First-principles data

crystal & space group & case & theory & remark & calculated band gap [eV] & observed \\
\hline
zinc-blende SiGe & F-43m & - & B3LYP & - & 1.79 & Si0.5Ge0.5 (alloy, amorphous): optical gap 1.45 eV (film, hydrogenated a-Si,Ge:H, about 50 at.% Ge, glow discharge, Tauc plot) \\
MoReS$_4$ (molybdenum rhenium sulfide) & Pm, No. 6 & - & PBE+D3(BJ) & - & 0.00 & - \\
VMoN$_2$ (vanadium molybdenum nitride) & P-3m1, No. 164 & +3% uniaxial deformation along [0001] & AM05 & - & 0.00 & - \\
HfTi$_2$VO$_8$ (hafnium titanium vanadium oxide) & Pm, No. 6 & +2.4% uniaxial deformation along [100] & r²SCAN+D3(BJ)-ATM & - & 0.79 & - \\
wurtzite aluminium antimonide & P6$_3$mc, No. 186 & under biaxial strain of +0.5% in the (0001) plane & HSE06@PBE & - & 1.42 & unstrained AlSb (sphalerite, F-43m): band gap 1.6 eV (298 K) \\
MgZn$_3$S$_4$ (magnesium zinc sulfide) & Pm-3m, No. 221 & - & r²SCAN+rVV10 & - & 0.18 & Zn0.75Mg0.25S (alloy, P63mc): band gap 3.95 eV (film, 300 K, optical transmission) \\
spinel Y$_2$CdS$_4$ & Fd-3m, No. 227 & (001)-plane biaxial strain: +3%, cell clamped out of plane & DFT (LDA) & - & 0.84 & - \\
CuGaAsCl & I2$_1$2$_1$2$_1$, No. 24 & under biaxial strain of -2.4% in the (100) plane & DFT (r2SCAN) & - & 0.62 & - \\
Na2Li2OSe & R3m & on the lattice of Na2Li2OTe & DFT (r2SCAN) & - & 2.05 & - \\
half-Heusler lithium zinc phosphide & - & ε = +2.25% along [110], all other strain components zero & DFT (PBEsol) & - & 1.08 & unstrained LiZnP (half-Heusler, F-43m): band gap 2.04 eV \\
BaSr$_2$TiCrO$_8$ & R3m, No. 160 & - & hybrid DFT (HSE06) & - & 2.71 & - \\
YScN$_2$ (yttrium scandium nitride) & P4/mmm, No. 123 & - & hybrid DFT (HSE06) & - & 0.96 & - \\
SnPb$_3$ intermetallic & Fm-3m, No. 225 & keeping the ZnPb$_3$ lattice & LAK & - & 0.00 & - \\
cubic barium metatitanate & Pm-3m, No. 221 & +3% uniaxial deformation along [001] & GW (G₀W₀@PBEsol) & - & 3.06 & unstrained BaTiO3 (Pm-3m): band gap 3.41 eV (thermal gap from high-temperature equilibrium conductivity (above 600 C), conductivity minimum vs PO2) \\
alpha-diboron trioxide & - & - & PW91 & - & 6.47 & band gap 9.0 eV (α, hexagonal) \\
TaNbO$_5$ (tantalum niobium oxide) & Pm, No. 6 & at 6 GPa & HSE06@PBE & - & 3.90 & - \\
SnGeSiS6 & Cc & - & PBE0@PBE & - & 3.36 & - \\
LaLuAl$_2$O$_6$ (lanthanum lutetium aluminum oxide) & Pm, No. 6 & - & HSE06@PBE & - & 3.85 & - \\
orthorhombic tridymite (silicon(IV) oxide) & C222$_1$, No. 20 & - & HSE06@PBE & - & 7.34 & SiO2 (quartz, P3121): band gap 9.0 eV (approximate) \\
c-elemental silicon & - & - & PBE0 & - & 2.03 & band gap 1.17 eV (0 K) \\
2H-CuAlO2 & P63/mmc & - & hybrid DFT (HSE06) & - & 3.52 & - \\
elpasolite caesium silver indium chloride & - & - & PBE0@PBE & - & 3.04 & - \\
In$_2$Ga$_3$AlN$_6$ (indium gallium aluminum nitride) & Cm, No. 8 & (001)-plane biaxial strain: +3%, cell clamped out of plane & HSE06@PBE & - & 1.85 & - \\
AuAgHg2 & Pmm2 & -0.75% biaxial strain in the (001) plane & vdW-DF-cx & - & 0.00 & - \\
Ga$_3$AlP$_4$ (gallium aluminum phosphide) & Pmm2, No. 25 & - & HSE06@PBE & - & 2.26 & - \\
HfTiI$_8$ (hafnium titanium iodide) & P2, No. 3 & - & hybrid DFT (HSE06) & - & 1.85 & - \\
Y$_2$NAs & P3m1, No. 156 & - & HSE06@PBE & - & 1.85 & - \\
MnNi2Ge2 & Cmcm & -3% biaxial strain in the (100) plane, other dimensions held & DFT (LDA) & doubtful & 0.00 & - \\
Co2Pt3Ni3 & Pmmm & - & DFT (PBE) & - & 0.00 & - \\
cubic cadmium(II) telluride & - & (111)-plane biaxial strain: +2%, cell clamped out of plane & B3LYP & - & 1.45 & unstrained CdTe (sphalerite, F-43m): band gap 1.5 eV (at Γ) \\
RuBiO3 & Pm-3m & - & hybrid DFT (HSE06) & - & 0.00 & - \\
SnSiO$_4$ & Pmn2$_1$, No. 31 & under biaxial strain of -0.5% in the (001) plane & DFT (PBE) & - & 1.81 & - \\